alpha-caesium antimony chloride (space group P321); BLYP; energy of formation -1.48 eV/atom
B2 ScRh (space group Pm-3m); BEEF-vdW, with its ensemble's spread; energy of formation -1.03 eV/atom; vs observed: formation enthalpy -189 kJ/mol
Ir3Ge7-type trimolybdenum heptaantimonide; r²SCAN+rVV10, corrected for spin-orbit coupling; energy of formation -0.02 eV/atom
Pt3Ta (space group P2_1/m); optB88-vdW; energy of formation -0.72 eV/atom
AlPd2 (space group Pnma); HSE06+D3; energy of formation -1.01 eV/atom
Ti3GeC2 MAX phase; HSEsol; energy of formation -1.02 eV/atom
hexagonal yttrium disilicide; PET-MAD (a learned potential that was trained on r²SCAN), at its own relaxed structure and not DFT's; energy of formation -0.56 eV/atom
Tl2TeBr6 (space group P4/mnc); PBE0; energy of formation -0.66 eV/atom
half-Heusler LiCdP (space group F-43m); vdW-DF-cx; energy of formation -0.46 eV/atom
ZnMoO4 (space group P-1); r²SCAN+D3 (remark: D3 may have made this false); energy of formation -1.98 eV/atom; vs observed: formation enthalpy -1139.7 kJ/mol
L12 AuCu3; revPBE; energy of formation -0.04 eV/atom; vs observed: formation enthalpy -26.8 kJ/mol (L12)
o-silicon monophosphide; PBE+D3; energy of formation -0.15 eV/atom; vs observed: formation enthalpy -15 kcal/mol
Mn3B4 (space group Immm); rVV10; energy of formation -0.36 eV/atom; vs observed: formation enthalpy -236.4 kJ/mol (orthorhombic, 298 K)
Heusler SnMnNi2 (space group Fm-3m); PBE; energy of formation -0.15 eV/atom; vs observed: formation enthalpy -118.8 kJ/mol, or -0.3078 eV/atom (298 K, direct reaction calorimetry)
gadolinium(III) nitride (space group Fm-3m); PBE; energy of formation -1.55 eV/atom; vs observed: formation enthalpy -331 kJ/mol, or -1.72 eV/atom (rock salt)
Ba4Ge3S9Cl2 (space group P6_3); HSE06; energy of formation -1.54 eV/atom
PbLi2GeS4 (space group I-42m); r²SCAN; energy of formation -0.95 eV/atom
scheelite-type hafnium germanate; r²SCAN+D4; energy of formation -2.88 eV/atom
CoSb3 (space group Im-3); r²SCAN-L; energy of formation -0.15 eV/atom; vs observed: formation enthalpy -66 kJ/mol (298 K, thermochemical tables)
chalcopyrite copper aluminum selenide (space group I-42d); PBE; energy of formation -0.63 eV/atom
Pt2Pr (space group Fd-3m); HSE06; energy of formation -1.15 eV/atom
barium boride (space group Pm-3m); r²SCAN+D3; energy of formation -0.51 eV/atom; vs observed: formation enthalpy -79.6 kcal/mol (298 K)
orthorhombic perovskite OsNaO3; HSE06+D3; energy of formation -1.28 eV/atom
Li2In2SiS6 (space group Cc); revPBE; energy of formation -0.84 eV/atom